DFT results

When MnPt2Zn2 (Cmmm) is calculated with r²SCAN, the total magnetic moment per atom is 0.00 μB/atom.
When TiIrZn (P3̄m1) is calculated with r²SCAN, the plasma frequency is 2.62 eV, the rms electron group velocity at EF is 4.16 ×10⁵ m/s, the ρλ is 32.3 ×10⁻¹⁶ Ω m², the lowest free-carrier plasma energy is 2.01 eV, the maximum Drude plasma frequency is 2.88 eV and the ρ0λ along the best axis is 26.9 ×10⁻¹⁶ Ω m².
We ran r²SCAN on Ca₃Pt₂P₄ (C2/m) and found that its shear modulus is 51.5 GPa, its Young's modulus E is 130 GPa, its Poisson's ratio is 0.27, its ρ is 6.03 g/cm3, its bulk modulus B is 86.4 GPa and its Ranganathan–Ostoja-Starzewski anisotropy index is 0.75.
We ran r²SCAN on Cr₂N (Pbcn) and found that its volume per atom is 10.4 Å³ per atom. In experiments on Cr2N (P-31m), the volume is 9.97 Å³/atom (diffraction).
When Fe₄Ni₇Pt (P1̄) is calculated with r²SCAN, the plasma frequency is 5.28 eV, the rms electron group velocity at EF is 4.05 ×10⁵ m/s, the ρλ is 11.1 ×10⁻¹⁶ Ω m², the lowest free-carrier plasma energy is 5.09 eV, the maximum Drude plasma frequency is 5.42 eV and the ρ0λ along the best axis is 10.1 ×10⁻¹⁶ Ω m².
When Ca₂CrO₄ (Pna2₁) is calculated with r²SCAN+U shifted to the HSE06 gap, the n∞ is 1.95, the optical dielectric constant is 3.82, the refractive index at 589 nm is 2.00, the optical anisotropy Δn in the long-wavelength limit is 0.024, the Δn at 589 nm is 0.025 and the Abbe's number is 27.
When C₁₂H₉ClN₄O₃ (Cc) is calculated with r²SCAN+rVV10, the computed energy gap is 2.16 eV.
When VNi₆Rh₂ (C2/m) is calculated with r²SCAN, the average Bader charge of V is 1.21 e, the average Bader charge of Ni is -0.03 e and the average Bader charge of Rh is -0.52 e.
When SrAlF₆ (Fm3̄m) is calculated with r²SCAN, the volume-specific absorption cross-section σ_abs/V of a small sphere in H₂O (400–700 nm) is 3.6 μm²/μm³ and the volume-specific absorption cross-section σ_abs/V of a small sphere in H₂O (700–1350 nm) is 1.3 μm²/μm³.
We ran r²SCAN on NaGdRe₄O₁₆·4H₂O (P4̄n2) and found that its formation energy relative to the convex hull is 4 meV atom⁻¹, its crystal binding energy relative to isolated atoms is 4.98 eV atom⁻¹, its ρ is 4.67 g/cm3 and its energy of formation including the spin-orbit interaction is -1.712 eV atom⁻¹.
When CsTl₂Sc₃F₁₂ (R3̄m) is calculated with r²SCAN, the n(Cs 5p) per atom summed over filled states is 5.9, the VBM-referenced center of mass of the occupied Cs 5p partial DOS is -4.99 eV, the n(Tl 6s) per atom summed over filled states is 1.9, the VBM-referenced center of mass of the occupied Tl 6s partial DOS is -1.40 eV, the n(Tl 6p) per atom summed over filled states is 0.4 and the VBM-referenced center of mass of the occupied Tl 6p partial DOS is -1.91 eV.
When Cu₂AuF₆ (P1̄) is calculated with r²SCAN, the single-crystal elastic constant C45 is 5.4 GPa, the single-crystal elastic constant C46 is 1.8 GPa and the single-crystal elastic constant C56 is 2.8 GPa.
When C₁₁H₁₃NO (P2₁) is calculated with HSE06, the computed energy gap is 4.73 eV.
When Pb(AsF₆)F (P1̄) is calculated with r²SCAN+rVV10, the average electron effective mass is 1.10 mₑ.
When VSe₂ (P2₁/m) is calculated with r²SCAN+rVV10, the average volume of vanadium atoms by Bader partitioning is 9.7 Å3 and the average volume of selenium atoms by Bader partitioning is 26.3 Å3.
When Pb₂HgSnBr₈ (P2/m) is calculated with r²SCAN+rVV10, the VBM-referenced center of mass of the occupied Sn 5s partial DOS is -5.04 eV, the n(Sn 5p) per atom summed over filled states is 1.4, the n(Br 4p) per atom summed over filled states is 5.4 and the VBM-referenced center of mass of the occupied Br 4p partial DOS is -2.27 eV.
We ran r²SCAN on LaIr2Zn3 (P6/mmm) and found that its minimum iridium–zinc bond distance d_min is 2.57 Å and its minimum lanthanum–iridium bond distance d_min is 3.00 Å.
We ran r²SCAN+rVV10 on Na₃Bi₂ScSe₆ (C2/m) and found that its a-axis electron effective mass is 0.33 mₑ, its me* along b is 0.34 mₑ and its electron effective mass perpendicular to the ab plane is 9.2 mₑ.
We ran r²SCAN on SrCdTc2O8 (I-4) and found that its formation energy relative to the convex hull is 39 meV atom⁻¹, its crystal binding energy relative to isolated atoms is 5.03 eV atom⁻¹ and its ρ is 5.36 g/cm3.
When CsAlH (R3̄m) is calculated with r²SCAN+rVV10, the average volume of cesium atoms by Bader partitioning is 38.9 Å3, the average volume of aluminum atoms by Bader partitioning is 26.3 Å3 and the average volume of hydrogen atoms by Bader partitioning is 13.3 Å3.
When Tm₄RhIn (F4̄3m) is calculated with r²SCAN, the imaginary part of the interband dielectric function at 3 eV is 14 and the imaginary part of the interband dielectric function at 5 eV is 7.8.
We ran r²SCAN on ZrPdAgAl (F-43m) and found that its average Bader charge of Zr is 1.64 e, its average Bader charge of Pd is -1.53 e, its average Bader charge of Ag is -0.99 e and its average Bader charge of Al is 0.88 e.
When CaCuSb (P6₃/mmc) is calculated with r²SCAN, the B/G is 1.48, the speed of sound (longitudinal) is 4.55 km s⁻¹, the speed of sound (transverse waves) is 2.71 km s⁻¹, the vm is 3.00 km s⁻¹, the Debye temperature θD is 313 K and the minimum lattice thermal conductivity is 0.68 W m-1 K-1.
We ran r²SCAN on Li3Ag2NpS6 (C2/m) and found that its n(Ag 4d) per atom summed over filled states is 9.7, its DOS-weighted average of E − EF over occupied Ag 4d states is -3.94 eV, its n(Np 6d) per atom summed over filled states is 2.7, its n(Np 5f) per atom summed over filled states is 4.0, its DOS-weighted average of E − EF over occupied Np 5f states is -1.67 eV and its n(S 3p) per atom summed over filled states is 4.7.